Calculated properties

boron nitride (P6₃/mmc) was studied in PET-OMAD-S (machine-learned potential), where its atomic volume equals 5 Å3/atom. In the lab, BN (F-43m) shows a volume of 5.91 Å³/atom (diffraction). rock-salt hafnium monocarbide (biaxial ε_∥ = +1%, (001) plane) was studied in r²SCAN, where its atomic volume equals 13 Å3/atom.